First-principles data

Q: What does LDA+SOC give for orthorhombic CoRhPtNi (Pmmm, no. 47)?
A: The magnetic moment per atom is 0.8 Bohr magnetons per atom.

Task: estimate the r²SCAN result for monoclinic Pb3Zn2CdS3Se3 (Cm, no. 8).
Answer: theoretical energy band gap 1.2 eV

Task: estimate the LDA result for hexagonal CaIrO3 (P6_322, no. 182) (at 2 GPa).
Answer: average DOS within approximately ±0.2 eV of the Fermi level 0.526 states/eV per atom

Task: estimate the r²SCAN+rVV10 result for orthorhombic IrCoRhAl4 (Amm2, no. 38).
Answer: average volume per atom 14 Å³/atom

Q: What does WC give for hexagonal Li2Ba2AsBi (P-6m2, no. 187) (on the lattice of Li2Ba2SbBi)?
A: The CBM effective mass is 0.10 m_0.

Q: What does GGA-PBEsol give for Y2MnZn4Ga3 (P-4m2)?
A: The average DOS within approximately ±0.2 eV of the Fermi level is 0.477 states/eV per atom, the spin polarisation in the vicinity of the Fermi level is -15.05 %, the polycrystalline shear modulus in the Voigt-Reuss-Hill approximation is 44.00 GPa, the Young's modulus (Voigt–Reuss–Hill average) is 113.0 GPa, the elastic stiffness constant C11 is 128.7 GPa and the elastic stiffness constant C12 is 57.54 GPa.

Q: What does r²SCAN give for GaB2P2Sb (P3m1)?
A: The average volume per atom is 17 Å³/atom.

Task: estimate the GFN1-xTB (tight binding) result for h-BN (P6_3/mmc, no. 194) (-2.4% uniaxial strain along [1-100]).
Answer: average volume per atom 9 Å³/atom
Measurements on unstrained BN (P63/mmc) find a volume of 9.04 Å³/atom (diffraction).

Task: estimate the r²SCAN result for SbAlPAs (Cm).
Answer: ΔE_f -0.1 eV per atom

Q: What does r²SCAN+D3(BJ) give for rhombohedral SrPtBr6 (R-3m, no. 166) (remark: doubtful)?
A: The CBM effective mass is 0.27 m_0.

Q: What does GGA-PBEsol give for cubic Co8Fe4AlSi3 (Pm-3m, no. 221) (+3% biaxial strain in the (001) plane, other dimensions held)?
A: The magnetic moment per atom is 1.3 Bohr magnetons per atom.

Q: What does TM give for cubic MnRhCoAl (F-43m, no. 216)?
A: The average DOS within approximately ±0.4 eV of the Fermi level is 0.564 states/eV per atom, the spin polarisation in the vicinity of the Fermi level is 71.14 % and the largest local spin magnetic moment μ_spin is 3.009 Bohr magnetons.

Q: What does r²SCAN give for rhombohedral In5B3As5Sb3 (R3m, no. 160)?
A: The theoretical energy band gap is 0.0 eV.

Task: estimate the revTPSS result for tetragonal Pb4CdTe5 (I4/mmm, no. 139).
Answer: average volume per atom 33 Å³/atom

Task: estimate the HSE06 result for rhombohedral Ag6SeO6 (R-3, no. 148) (-1% biaxial strain in the (11-20) plane).
Answer: theoretical minimum direct band gap 1.399 eV, strain energy E_s 0.810 meV atom⁻¹ and direction-averaged in-plane stress σ_ip (positive for tension) -0.711 GPa

Q: What does GW (G₀W₀@r²SCAN) give for Li8TeSe3O16 (P2)?
A: The theoretical minimum direct band gap is 5.309 eV and the median energy of optical transitions is 12.83 eV.

Task: estimate the HSE06 result for monoclinic YCuS2 (C2/m, no. 12).
Answer: mass per unit volume 4.319 g/cm^3, average nearest-neighbor distance ⟨d_NN⟩ 2.435 Å, lattice constant a 14.12 Å, length of lattice vector b 3.919 Å, unit cell dimension c 6.907 Å and conventional-cell β 119.4 degrees

Task: estimate the r²SCAN result for NbZrW2C4 (P2/m) (on the lattice of HfZrW2C4).
Answer: average DOS within approximately ±0.2 eV of the Fermi level 0.349 states/eV per atom, polycrystalline shear modulus in the Voigt-Reuss-Hill approximation 200.3 GPa, Young's modulus (Voigt–Reuss–Hill average) 490.2 GPa, polycrystalline Poisson's ratio ν (Hill average) 0.224, speed of sound (longitudinal, polycrystalline) 7.169 km/s and transverse acoustic velocity v_T in polycrystalline form 4.277 km/s

Q: What does SevenNet-0 (machine-learned potential) give for NiAl2B2 (P4/mbm)?
A: The ΔE_f is -0.2 eV per atom.

Q: What does B1WC give for tetragonal ordered Ga0.6Al0.4P0.4Sb0.6 (I-4m2, no. 119)?
A: The theoretical energy band gap is 1.0 eV.

Task: estimate the MACE-MPA-0 (machine-learned potential) result for tetragonal Ba2CoAgN (P4/mmm, no. 123).
Answer: bulk elastic modulus 42 GPa

Q: What does vdW-DF2 give for rhombohedral SnTe2 (R-3m, no. 166) (at 2 GPa)?
A: The average DOS within approximately ±0.2 eV of the Fermi level is 0.780 states/eV per atom.

Task: estimate the HSE06 result for orthorhombic ordered Cd0.5Hg0.5Se (Imma, no. 74).
Answer: theoretical energy band gap 0.0 eV

Task: estimate the PBE+U result for monoclinic SrSb2Co2O7 (C2, no. 5).
Answer: lattice constant a 9.664 Å, length of lattice vector b 5.429 Å, unit cell dimension c 8.563 Å and conventional-cell β 111.4 degrees

Q: What does PET-OMAD-S (machine-learned potential) give for ZnAsP (R3m)?
A: The average volume per atom is 17 Å³/atom.

Task: estimate the HSE06 result for monoclinic SnPb7Se4Te4 (Pm, no. 6).
Answer: theoretical minimum direct band gap 0.718 eV

Task: estimate the HSE06+D3(BJ) result for triclinic C14H22CuN4 (P-1, no. 2) (at 0.5 GPa) (remark: doubtful: the cell isn't fully relaxed).
Answer: harmonic mean of the directional hole effective masses 8.601 m_0 and largest local spin magnetic moment μ_spin 0.688 Bohr magnetons

Q: What does r²SCAN give for trigonal TiRu2MoN4 (P3m1, no. 156)?
A: The average DOS within approximately ±0.2 eV of the Fermi level is 0.675 states/eV per atom.

Q: What does RS-DDH give for tetragonal LiBaTeF (P4/nmm, no. 129)?
A: The theoretical energy band gap is 3.9 eV.

Task: estimate the mBEEF result for W2TiMoTe8 (P3m1) (+0.8% uniaxial strain along [1-100]).
Answer: average DOS within approximately ±0.4 eV of the Fermi level 0.250 states/eV per atom

Task: estimate the r²SCAN result for BaPdP (P63/mmc).
Answer: average DOS within approximately ±0.2 eV of the Fermi level 0.599 states/eV per atom

Task: estimate the r²SCAN result for cubic MnFe2Al (F-43m, no. 216) (remark: not the ground state).
Answer: average volume per atom 13 Å³/atom